Simulation summary

According to r²SCAN, Sr7Cu44As23 in Fm-3m, no. 225 has a cell volume per atom of 15.6 Å3/atom. In the lab, it shows a volume of 15.87 Å³/atom (295 K, diffraction).
At the r²SCAN level, Sc4SbAsSe2 in P2/m, no. 10 shows an average interband contribution to Im(ε) in the 800–2500 nm range of 6.0.